Calculated properties

PET-OMAD-S (machine-learned potential) gives Sn3Si6C [Imm2] (-0.5% biaxial strain in the (001) plane) an atomic volume of 21.4 Å^3/atom.
PET-MAD-S 1.6+D3(BJ) (machine-learned potential) gives F6LiPRb2 [Fm-3m] a longitudinal wave speed cL in a polycrystal of 4.564 km/s, a polycrystalline shear wave velocity of 2.507 km/s and a ΘD (elastic) of 346.6 K.
PBEsol gives AgBiOSe [P4/nmm] a calculated Eg (direct) of 0.571 eV.
r²SCAN+D4 predicts that C13H10P4O5 [C2] (remark: doubtful: the cell isn't fully relaxed) has a heat of formation of -0.32 eV/atom.
PBEsol gives Au4Cu3Li [I4/mmm] an atomic volume of 14.2 Å^3/atom.
Experiment gives unstrained ClRb (Fm-3m) a band gap of 8.3 eV. WC predicts that ClRb [Fm-3m] (on the lattice of KCl) has a calculated Eg (direct) of 5.409 eV.
PBEsol gives AlMn2Pd3 [P4mm] (spins alternating (001) planes) an atomic volume of 14.4 Å^3/atom.
MACE-MPA-0 (machine-learned potential) predicts that N5Sc4Y [R-3m] has a min. optical phonon freq. at Γ (imag. as negative) of 112.8 1/cm.
PBEsol gives AuNbN2 [R-3m] an atomic volume of 13.1 Å^3/atom.
LDA gives C3In4 [R-3m] an electronic DOS in a window of about ±0.2 eV centered on the Fermi energy of 0.055 states/eV per atom.
In experiments on NaSn0.5Fe0.5S2 (alloy, trigonal, R-3m), the band gap is 1.5 eV (powder). HSE06 predicts that Na2FeSnS4 [Fmm2] has a calculated E_gap of 2.08 eV.
rev-vdW-DF2 gives Fe2In2STe3 [P3m1] a heat of formation of 0.00 eV/atom.
SevenNet-l3i5 (machine-learned potential) gives Ag3Ir2Ti3 [R-3m] a single-crystal elastic constant C44 of 33.86 GPa, a ν (Hill average) of 0.403, a longitudinal wave speed cL in a polycrystal of 4.545 km/s, a polycrystalline shear wave velocity of 1.831 km/s and a ΘD (elastic) of 244.0 K.
r²SCAN+rVV10 gives MnPtS4 [C2/m] a modulus of rigidity (Hill average) of 26.08 GPa, a Hill-averaged Young's modulus of 64.59 GPa, a largest local spin magnetic moment μ_spin of 3.204 μB and a ν (Hill average) of 0.238.
r2SCAN gives CuIrSe4Sn [Imma] an atomic volume of 21.9 Å^3/atom.
HSE06+D3(BJ) gives C20H18F2N2O4 [P-1] (at 0.5 GPa) (remark: doubtful: the cell isn't fully relaxed) a min. optical phonon freq. at Γ (imag. as negative) of 43.70 1/cm.
EAM (force field) predicts that ordered W1.5Mo1.5Pt [P-4m2] has an atomic volume of 16.9 Å^3/atom.
In the lab, NiO3Ti (R-3) at ambient pressure shows a saturation moment per atom of 0.446 μB (in a saturating field, 1.5 K, pulsed-field magnetisation). HLE17 predicts that ilmenite NiO3Ti (at 4 GPa) has a net magnetization of 0.40 μ_B/atom.
TASK gives O [C2/m] (at 4.5 GPa) an electron effective mass of 1.38 mₑ.
r²SCAN+rVV10 predicts that Ga2HfNi [Cmcm] (remark: doubtful: it includes the strain energy of another functional's geometry) has a heat of formation of -0.60 eV/atom.
In the lab, Pb3Sr (P4/mmm) shows a volume of 30.84 Å³/atom (diffraction). mBEEF gives Pb3Sr [Pm-3m] an atomic volume of 31.2 Å^3/atom.
HSE03 gives Al4Ba2Ga3Ge [P-4m2] an atomic volume of 22.9 Å^3/atom.
HSE03 gives AcMnTeO6 [P312] (remark: doubtful: the run may have ended in a false, metastable or unconverged electronic or spin state) a largest local spin magnetic moment μ_spin of 3.894 μB.
vdW-DF3-opt1 gives Cl6Li2Te [P-31c] an energy measured from that of the P-31m ordering with an unlike-pair fraction of 67% of -0.688 meV per atom.